crystal & space group & experimental value & theory & volume [Å^3/atom] \\
\hline
orthorhombic holmium orthocobaltite & - & volume = 10.27 Å³/atom (diffraction) & r²SCAN+D4 & 10 \\
skutterudite iridium triantimonide & - & volume = 24.76 Å³/atom (diffraction) & HSE06+D3 & 24 \\
lead chloride phosphate (Pb$_5$(PO$_4$)$_3$Cl) & P6$_3$/m & volume = 15.14 Å³/atom (diffraction) & r²SCANh & 15 \\
KNb3O8 & Cmcm & volume = 14.91 Å³/atom (diffraction) & PBE0 & 15 \\
eta-AuSn4 & Ccce & AuSn4 (Aea2): volume = 24.84 Å³/atom (diffraction) & revPBE+D3 & 25 \\
sylvanite (AgAuTe$_4$) & - & volume = 27.81 Å³/atom (diffraction) & BLYP & 34 \\
trichromium silicide (Cr$_3$Si) & Pm$\bar{3}$n & volume = 11.81 Å³/atom (diffraction) & vdW-DF-cx & 11 \\
Ga4 Mn1 & Im$\bar{3}$m & - & r²SCANh & 18 \\
B15 Na1 & Imma & volume = 7.92 Å³/atom (diffraction) & SCAN & 8 \\
rock-salt YN & Fm-3m & volume = 14.65 Å³/atom (diffraction) & revTPSS & 15 \\
rock-salt niobium(IV) carbide & Fm$\bar{3}$m & volume = 11.16 Å³/atom (diffraction) & HSE06 & 11 \\
gamma'-molybdenum monocarbide & P6$_3$/mmc & - & PBE+D3 & 10 \\